Within DFT-HSE06, InGaP2 (Cmmm) (at 3 GPa) is found to have a calculated E_gap of 1.85 eV. Experiment gives InGaP2 (alloy, F-43m) at ambient pressure a band gap of 1.9 eV (295 K).